First-principles data

1. tetragonal Nb-V-Co-Zn compound NbVCo4Zn2 (#123): r²SCAN density 8.60 g/cm³, energy above competing phases 8 meV/atom, cohesive energy 4.28 eV/atom, states at Fermi level 0.32 per eV per atom
2. CrVO4-type titanium(III) phosphate (#63): r²SCAN density 3.55 g/cm³, energy above competing phases 19 meV/atom, cohesive energy 6.02 eV/atom
3. triclinic thallium tetrathiophosphate (#2): r²SCAN volume 27 Å³/atom; vs measured: Tl3PS4 (Pnma): volume 26.53 Å³/atom (diffraction)
4. monoclinic lithium trifluoroberyllate (#15): r2SCAN0 volume 9 Å³/atom
5. Sr2MgUO6 (I4/m): GGA-PBE formation energy -3.0 eV/atom
6. rhombohedral cesium rubidium indium fluoride (CsRbIn2F6) (#146): HSE calculated least direct gap 4.43 eV
7. trigonal cerium platinum oxide (CePt2O6) (#162): r²SCAN calculated least direct gap 1.10 eV
8. orthorhombic Cs-Sr-Ca-Bi compound Cs2SrCaBi2 (#49): HSE calculated least direct gap 1.48 eV
9. orthorhombic sodium silver chromium oxide (NaAgCrO4) (#63): r2SCAN+rVV10 shear modulus 25 GPa, Young's modulus 67 GPa
10. triclinic scandium hafnium oxide (Sc2Hf5O13) (#1): HSE calculated least direct gap 6.16 eV
11. tetragonal BaHPZn (#129): r²SCAN volume 20 Å³/atom
12. tetragonal barium terbium niobium oxide (Ba2TbNbO6) (#87): GGA-PBE (remark: 4f moments left out) net magnetic moment 0.0 μB/atom
13. rhombohedral nickel cobalt platinum oxide (NiCoPt2O6) (#146): r2SCAN+U largest atomic moment 2.55 μB, magnetisation 0.11 T, lead of parallel spins over the best other order -23 meV per magnetic atom
14. hexagonal Mn4S3Se (#187): r²SCAN formation energy -1.0 eV/atom
15. tetragonal lithium manganese phosphide (LiMnP) (#129): r2SCAN+rVV10 net magnetic moment 1.3 μB/atom
16. orthorhombic BrCl2P (#62): PBE+D3 volume 30 Å³/atom
17. trigonal yttrium platinum telluride (Y2PtTe3) (#156): GGA-PBE volume 34 Å³/atom
18. trigonal sodium indium vanadium chloride (NaInV2Cl6) (#149): r²SCAN density 3.03 g/cm³, energy above competing phases 59 meV/atom, cohesive energy 3.65 eV/atom
19. rhombohedral BBe3O6Sc (#146): r²SCAN bulk modulus 153 GPa
20. orthorhombic potassium thorium selenide (KTh2Se6) (#71): HSE density 6.23 g/cm³, energy above competing phases -1 meV/atom
21. monoclinic barium niobium oxide (Ba3Nb2O8) (#15): HSE volume 17 Å³/atom; vs measured: Ba3Nb2O8 (R-3m): volume 17.29 Å³/atom (diffraction)
22. hexagonal manganese silver arsenide (MnAgAs) (#189): r²SCAN volume 18 Å³/atom
23. rhombohedral manganese platinum titanium oxide (Mn2PtTiO6) (#146): r2SCAN+U density 6.86 g/cm³
24. Mn2SbBr (P-3m1): r2SCAN+U+rVV10 volume 26 Å³/atom